Simulation summary

We ran r2SCAN on AlB (R-3m) and found that its E_form is 0.00 eV per atom.

When rhombohedral CaK2Na2P14 (R-3) is calculated with HSE06, the E_form is -0.40 eV per atom.

As measured, MgO2 (Pa-3) has a formation enthalpy of -148.9 kcal/mol (298 K). We ran r2SCAN on hexagonal MgO2 (P-6m2) and found that its E_form is -1.63 eV per atom.

We ran r²SCANh on monoclinic HfS4Se2Sr2Zr (P21/c) and found that its E_form is -2.04 eV per atom.

We ran PBEsol on tetragonal Ge2Li3Pt (I41/amd) and found that its E_form is -0.57 eV per atom.

When InAlSe2 (I4/mcm) is calculated with r²SCAN+rVV10, the E_form is -0.78 eV per atom.

We ran r2SCAN on monoclinic BiIO7S (P21/c) and found that its E_form is -1.07 eV per atom.

We ran r2SCAN on monoclinic AsSe2 (C2/m) and found that its E_form is -0.05 eV per atom.

In the lab, Cu3Sn (Pmmn) shows a formation enthalpy of -32.8 kJ/mol, or -0.085 eV/atom (orthorhombic Cu3Ti type). When epsilon-Cu3Sn (Pmmn) is calculated with r2SCAN, the E_form is 0.03 eV per atom.

When TaSbO5 (Cc) is calculated with HSE06, the E_form is -2.10 eV per atom.

We ran r2SCAN on tetragonal H2InMg3 (P4mm) and found that its E_form is -0.12 eV per atom.

As measured, BaO3Ti (P4mm) has a formation enthalpy of -1659.8 kJ/mol (298 K). When cubic BaO3Ti (Pm-3m) is calculated with r2SCAN, the E_form is -3.41 eV per atom.

We ran r²SCAN+rVV10 on CsRbTlAsTe3 (P213) and found that its E_form is -0.69 eV per atom.

When hexagonal BrCl2Cs (P63/mmc) is calculated with HSE06+D3, the E_form is -1.19 eV per atom.

When Y2Si2O7 (P21/m) is calculated with r2SCAN, the E_form is -3.50 eV per atom.

When monoclinic FeGaO6Rh2 (Pc) is calculated with r²SCAN+U, the E_form is -1.41 eV per atom.

We ran r2SCAN on orthorhombic RaSe7Tl4 (Pmn21) and found that its E_form is -0.60 eV per atom.

We ran r²SCAN+rVV10 on orthorhombic GaO2Tl (P212121) and found that its E_form is -1.59 eV per atom.

When tetragonal MgO2V (P4mm) is calculated with r²SCAN+U, the E_form is -2.58 eV per atom.

When CaPrMgFeO6 (P21) is calculated with r2SCAN, the E_form is -2.69 eV per atom.

When tetragonal CoCu11In4S16 (P-4m2) is calculated with r²SCAN+rVV10, the E_form is -0.47 eV per atom.

As measured, Bi2Te3 (rhombohedral, R-3m) has a formation enthalpy of -18.7 kcal/mol, or -0.162 eV/atom (298 K). We ran HSE06+D3 on orthorhombic Bi2Te3 (Immm) and found that its E_form is -0.14 eV per atom.

When trigonal ClHHgSZr (P3m1) is calculated with r²SCAN+rVV10, the E_form is -1.23 eV per atom.

We ran r2SCAN on tetragonal Al4O12Zr3 (P4/nbm) and found that its E_form is -3.44 eV per atom.

As measured, Cl2Zn (Pna21) has a formation enthalpy of -415.1 kJ/mol (at 298 K). We ran HSE06+D3 on tetragonal Cl2Zn (P42/nmc) and found that its E_form is -1.35 eV per atom.

We ran r2SCAN on cubic Co6MnTa (Fm-3m) and found that its E_form is 0.04 eV per atom.

When KBa4Be4Nb2O6(BO3)4ICl2 (P42nm) is calculated with r2SCAN, the E_form is -2.85 eV per atom.

We ran r2SCAN on tetragonal NNb12Zr (I4/mmm) and found that its E_form is -0.26 eV per atom.

We ran r2SCAN on monoclinic AlNaTe2 (C2/c) and found that its E_form is -0.83 eV per atom.

We ran HSE06 on corundum-type Mg4O9Ta2 and found that its E_form is -2.93 eV per atom.

We ran r²SCAN+rVV10 on monoclinic Br8ErRb5 (C2/m) and found that its E_form is -2.01 eV per atom.

When CsInI2 (Pnma) is calculated with r²SCAN+rVV10, the E_form is -1.15 eV per atom.